LaAuSi (I41md), on the lattice of LaNiSi by PBE -> density of states within about 0.2 eV of the Fermi level 0.678 states/eV per atom
KFe2As2 (I4/mmm), -4.5% uniaxial strain along [110] by PBE -> density of states within about 0.2 eV of the Fermi level 0.749 states/eV per atom, spin polarisation near the Fermi level -48.81 %, largest spin moment on one atom 1.047 μB, energy relative to the unstrained cell 11.51 meV/atom, uniaxial stress, positive in tension -4.202 GPa
hexagonal manganese(II) telluride, -3% isotropic strain within the (0001) plane by PBE (remark: doubtful) -> density of states within about 0.2 eV of the Fermi level 0.188 states/eV per atom, energy relative to the unstrained cell 10.87 meV/atom
MoRu2Ni (P-6m2) by r²SCAN -> density of states within about 0.2 eV of the Fermi level 1.295 states/eV per atom, mean Fermi velocity 3.084 10⁵ m/s
VMoTiN₃ (Imm2) by r²SCAN -> density of states within about 0.2 eV of the Fermi level 0.609 states/eV per atom
MgZnAg₆ (P4/mmm) by LDA (remark: doubtful: the k-mesh, or the interpolation on it, may be too coarse) -> density of states within about 0.2 eV of the Fermi level 0.271 states/eV per atom
Zr₂VSe₆ (P3̄m1) by LDA -> density of states within about 0.2 eV of the Fermi level 0.353 states/eV per atom, spin polarisation near the Fermi level 53.90 %, largest spin moment on one atom 1.218 μB
V₂Ta₂C₃Si (R3m) by PBE -> density of states within about 0.2 eV of the Fermi level 0.604 states/eV per atom
Pd₂LaP₂ (I4/mmm) by rVV10 -> density of states within about 0.2 eV of the Fermi level 0.320 states/eV per atom
MoWN₂ (P6₃/mmc), +1.6% isotropic strain within the (0001) plane by PBE -> density of states within about 0.2 eV of the Fermi level 0.378 states/eV per atom, energy relative to the unstrained cell 10.47 meV/atom, mean in-plane stress, positive in tension 10.59 GPa
Al₂TiHf₃C₂ (P3m1), -1.5% isotropic strain within the (101̄0) plane by vdW-DF-C09 -> density of states within about 0.2 eV of the Fermi level 0.321 states/eV per atom
SiSn (P6₃/mmc) by revTPSS -> density of states within about 0.2 eV of the Fermi level 0.493 states/eV per atom
AlRu₂Nb (P4/mmm), +2.25% shear, axes [110] and [001] by PBE -> density of states within about 0.2 eV of the Fermi level 0.306 states/eV per atom, mean Fermi velocity 4.501 10⁵ m/s
Ni₂SrGe₂ (I4/mmm) by PBEsol -> density of states within about 0.2 eV of the Fermi level 0.635 states/eV per atom, Drude plasma energy (mean over directions) 5.124 eV, Drude plasma energy (in the basal plane) 5.256 eV, Drude plasma energy (along c) 4.848 eV, resistivity times mean free path, ρλ (mean over directions) 10.12 10⁻¹⁶ Ω m², resistivity times mean free path, ρλ (in the basal plane) 9.190 10⁻¹⁶ Ω m²
CoSi (cobalt monosilicide) (P6₃/mmc) by PBEsol -> density of states within about 0.2 eV of the Fermi level 0.489 states/eV per atom, mean Fermi velocity 5.429 10⁵ m/s, shear modulus (Hill average) 46.88 GPa, Young's modulus (Hill average) 130.4 GPa, energy relative to the P213 structure 279.9 meV/atom
Au₂LiRb (P4/mmm), at 2 GPa by PBEsol -> density of states within about 0.2 eV of the Fermi level 0.218 states/eV per atom
Pt₂SiGe (Pmc2₁) by WC -> density of states within about 0.2 eV of the Fermi level 0.246 states/eV per atom
1T-titanium(IV) selenide (P3̄m1), at 3 GPa by GFN1-xTB (tight binding) (remark: doubtful: it relaxed to a cell whose proportions differ from the given one's by over 8%) -> density of states within about 0.2 eV of the Fermi level 0.745 states/eV per atom, mean Fermi velocity 1.034 10⁵ m/s
Ni (nickel) (I4/mmm) by r²SCAN -> density of states within about 0.2 eV of the Fermi level 1.033 states/eV per atom, mean Fermi velocity 4.142 10⁵ m/s, spin polarisation near the Fermi level -72.04 %, largest spin moment on one atom 0.652 μB; vs expt.: Ni (Fm-3m): ordered moment = 0.62 μB (for Ni, neutron scattering)
In₂Li₃ (R3̄m) by PW91 -> density of states within about 0.2 eV of the Fermi level 0.211 states/eV per atom
Ag₃Co₃Fe₂ (P4mm), +1.5% strain applied along the [001] axis by PBE -> density of states within about 0.2 eV of the Fermi level 0.776 states/eV per atom, largest spin moment on one atom 2.865 μB
Ba₂Pd₄PBi₃ (P4mm) by PW91 -> density of states within about 0.2 eV of the Fermi level 0.546 states/eV per atom
ZnAg₃ (Pm3̄m) by PBEsol (remark: doubtful) -> density of states within about 0.2 eV of the Fermi level 0.267 states/eV per atom, mean Fermi velocity 11.70 10⁵ m/s
Fe₂BiTiO₆ (R3), -1.6% strain applied along the [0001] axis by PBEsol -> density of states within about 0.2 eV of the Fermi level 0.771 states/eV per atom, largest spin moment on one atom 3.520 μB, energy relative to the unstrained cell 1.102 meV/atom, uniaxial stress, positive in tension -1.746 GPa